When MnRh2B (Pnma) is calculated with r2SCAN, the largest atomic moment is 3.63 μB, the magnetisation is 0.00 T, the size of the spin polarisation at Fermi level is 0.00 % and the lead of parallel spins over the best other order is -73.9 meV per magnetic atom.
When Cu4BiAg2O8 (C2/m) is calculated with r2SCAN (remark: the magnetic order is undecided), the largest atomic moment is 0.52 μB, the magnetisation is 0.05 T, the size of the spin polarisation at Fermi level is 58 % and the lead of parallel spins over the best other order is -1 meV per magnetic atom.
When V6RuUCu4O24 (P21/c) is calculated with r2SCAN+U+rVV10, the largest atomic moment is 1.90 μB and the magnetisation is 0.24 T.
We ran r2SCAN on Nd3Er4Pt3 (P63mc) (remark: 4f moments left out) and found that its largest atomic moment is 0.14 μB, its magnetisation is 0.10 T, its size of the spin polarisation at Fermi level is 18 % and its lead of parallel spins over the best other order is 10 meV per magnetic atom.
As measured, Ni (Fm-3m) has an ordered moment of 0.6 μB (for Ni, reduced to saturation at 0 K) and a saturation magnetisation of 0.641 T. When Ni (Pm-3n) is calculated with r2SCAN, the largest atomic moment is 0.80 μB, the magnetisation is 0.77 T, the size of the spin polarisation at Fermi level is 87 % and the lead of parallel spins over the best other order is 16 meV per magnetic atom.
When HfMoTe4 (Pmn21) is calculated with r2SCAN+D4, the largest atomic moment is 1.74 μB, the magnetisation is 0.00 T, the size of the spin polarisation at Fermi level is 0.00 % and the lead of parallel spins over the best other order is -51.2 meV per magnetic atom.
When Mg2Ni3Pt (P63/mmc) is calculated with r2SCAN (remark: the magnetic order is undecided), the largest atomic moment is 0.28 μB, the magnetisation is 0.11 T, the size of the spin polarisation at Fermi level is 34 % and the lead of parallel spins over the best other order is 4 meV per magnetic atom.
We ran HSE06 on FeSc2AlO6 (R3) (remark: the magnetic order is undecided) and found that its largest atomic moment is 4.01 μB and its magnetisation is 0.56 T.
We ran r2SCAN+rVV10 on Hg7WAs7P6 (R3) and found that its largest atomic moment is 1.62 μB, its magnetisation is 0.00 T and its lead of parallel spins over the best other order is -12 meV per magnetic atom.
We ran r2SCAN+U on FeGeO3 (P1) and found that its largest atomic moment is 3.42 μB, its magnetisation is 0.00 T and its lead of parallel spins over the best other order is -5 meV per magnetic atom.
When UPt4Au (F-43m) is calculated with r2SCAN, the largest atomic moment is 1.98 μB, the magnetisation is 0.00 T, the size of the spin polarisation at Fermi level is 0.00 % and the lead of parallel spins over the best other order is -8 meV per magnetic atom.
We ran r2SCAN on Al3WSc2 (R-3m) (remark: the magnetic order is undecided) and found that its largest atomic moment is 0.23 μB, its magnetisation is 0.00 T, its size of the spin polarisation at Fermi level is 0.00 % and its lead of parallel spins over the best other order is -3 meV per magnetic atom.
When Nb2MoO3 (P4/mmm) is calculated with PBEsol (remark: the magnetic order is undecided), the largest atomic moment is 0.19 μB, the magnetisation is 0.00 T, the size of the spin polarisation at Fermi level is 0.00 % and the lead of parallel spins over the best other order is -2 meV per magnetic atom.
We ran r2SCAN0 on Zr3InBa16O24 (P1) (remark: the magnetic order is undecided) and found that its largest atomic moment is 0.84 μB and its magnetisation is 0.01 T.
We ran r2SCAN on HgMnHf (P4/nmm) and found that its largest atomic moment is 3.56 μB, its magnetisation is 0.00 T, its size of the spin polarisation at Fermi level is 0.00 % and its lead of parallel spins over the best other order is -216.9 meV per magnetic atom.
When Fe4ThP2 (P42/mnm) is calculated with r2SCAN, the largest atomic moment is 2.64 μB, the magnetisation is 1.12 T, the size of the spin polarisation at Fermi level is 59 % and the lead of parallel spins over the best other order is 56 meV per magnetic atom.